Calculated properties

Within rigid-ion Morse (force field), cubic BaSnO3 (Pm-3m) (at 6 GPa) is found to have a volume per atom of 14 Å^3/atom. Measurements on BaSnO3 (Pm-3m) at ambient pressure find a volume of 13.87 Å³/atom (diffraction).
YScSi2O7 (C2/m) (ordering with C2 symmetry, 67% of pairs unlike) was studied in PBE (remark: doubtful: it includes the strain energy of another functional's geometry), where its formation energy per atom equals -3.2 eV atom⁻¹.
LiPF4 (P-43m) was studied in PBEsol, where its min. optical phonon freq. at Γ (imag. as negative) equals -229.9 1/cm, its average ε∞ equals 2.490, its isotropically averaged refractive index n(λ → ∞) equals 1.578 and its birefringence (ne − no) equals 0.000.
LaZnSn (Ima2) ([010] axis strained uniaxially by +0.8%) was studied in PBEsol, where its DOS near EF (about ±0.2 eV) equals 0.576 states/eV per atom.
Within optB88-vdW, NbP (P-6m2) (-2.25% biaxial strain in the (10-10) plane) is found to have a volume per atom of 16 Å^3/atom.
A sheet of Ge2SbScSe5 (isotropic in-plane strain of +2%) was studied in PBEsol (remark: doubtful), where its conduction band minimum below the vacuum level equals 4.5 eV.
SnSi5 (P3m1) (strained +2.4% in shear between [0001] and [11-20]) was studied in PBEsol, where its min. optical phonon freq. at Γ (imag. as negative) equals 64.52 1/cm.
Within PBEsol, CeRuPO (P4/nmm) is found to have a lattice parameter along the a axis of 3.975 Å, a unit-cell edge length c of 7.879 Å, a mass density of 7.687 g/cc, an average distance from each atom to its closest neighbor of 2.316 Å, a shortest P nearest-neighbour distance of 2.311 Å and a longest P bond length in the first coordination shell of 2.311 Å. In the lab, it shows a = 4.027 Å (tetragonal ZrCuSiAs type, powder XRD).